Crystal & Symmetry & Case & Theory & Remark & m$_e$* [m0] & experimental value \\
\hline
Mg6P3BrCl2 & R32 & - & PBEsol & - & 0.26 & - \\
2H-GaS & - & 2D form, 3L & GLLB-SC & - & 0.53 & - \\
monoclinic InGaS$_3$ (indium gallium sulfide) & Cc & - & AM05 & - & 0.22 & - \\
monoclinic CdAl$_2$S$_4$ (cadmium aluminum sulfide) & C2 & - & PBEsol & - & 0.27 & - \\
InGaS2 & Pmn21 & - & r2SCAN & doubtful: it relaxed to a cell whose proportions differ from the given one's by over 8% & 0.53 & - \\
ScGaO3 & C2/m & - & PBE & - & 0.45 & - \\
Y3TlZnAs3P & R3m & - & PBE & - & 0.71 & - \\
In2Al5AsSbP5 & Cm & - & PBEsol & - & 0.34 & - \\
rhombohedral In$_2$GaAl$_2$As$_5$ (indium gallium aluminum arsenide) & R3m & - & r²SCAN+rVV10 & - & 0.06 & - \\
La2Zr2O7 & Fd-3m & - & PW91 & - & 1.10 & - \\
KRbNiO2 & Cmcm & - & r2SCAN & doubtful & 7.61 & - \\
CuAu-ordered InGaP$_2$ & - & - & WC & - & 0.08 & InGaP2 (alloy, F-43m): electron mass 0.092 m_e (film, optically detected cyclotron resonance) \\
cubic Al$_4$SbAs$_3$ & P$\bar{4}$3m & - & rSCAN & - & 0.19 & - \\
monoclinic Sn$_3$Si$_2$GeO$_{12}$ & P2 & - & PBEsol & - & 0.42 & - \\
In3Se2S & Cm & - & PBE+D3 & - & 0.11 & - \\
2H-SnS$_2$ & P$\bar{3}$m1 & 2D form, 5L & PBE+D3 & - & 0.37 & - \\
monoclinic K$_4$AgAuBi$_2$ intermetallic & C2/m & - & LDA & - & 0.36 & - \\
orthorhombic Al$_4$ZrTiO$_{10}$ (aluminum zirconium titanium oxide) & Amm2 & - & AM05+U & - & 3.91 & - \\
orthorhombic Sn$_2$SiGeO$_8$ & Immm & - & PBEsol & - & 0.19 & - \\
tetragonal BaCaCu$_4$O$_4$ (barium calcium copper oxide) & I$\bar{4}$m2 & - & TPSS & - & 0.44 & - \\
monoclinic Sc$_2$TiSiO$_7$ & Cm & - & LDA & doubtful & 3.61 & - \\
hexagonal InTe (indium telluride) & P$\bar{6}$m2 & 2D form, 2L & PBE+D3(BJ) & doubtful & 0.12 & - \\
rhombohedral NaAg$_3$Ta$_2$Sb$_2$O$_{12}$ & R3 & - & PBE & doubtful & 0.48 & - \\
MgCd2ZnTe3S & P1 & - & PBEsol & - & 0.11 & - \\
triclinic In$_6$Al$_5$GaP$_{10}$As$_2$ & P1 & - & WC & - & 0.10 & - \\
triclinic SnGeSi$_2$O$_8$ & P1 & - & PBEsol & - & 0.68 & - \\
cubic RbNa$_3$Mg$_4$F$_{12}$ (rubidium sodium magnesium fluoride) & Im$\bar{3}$m & - & PBE & - & 0.54 & - \\
monoclinic BeZnGe$_2$As$_2$P$_2$ & C2 & - & LDA & doubtful & 0.43 & - \\
orthorhombic BaSrF$_2$Cl$_2$ & Imma & - & PBE & - & 0.59 & - \\
monoclinic HfPb$_2$Si$_3$N$_8$ & C2 & - & PBE & doubtful: the gap is so narrow that the bands may be inverted & 0.19 & - \\
monoclinic HfWO$_5$ (hafnium tungsten oxide) & Cc & - & LDA & - & 1.21 & - \\
RbK3Se2Br12 & P-4m2 & - & PBEsol+D3(BJ) & - & 0.39 & - \\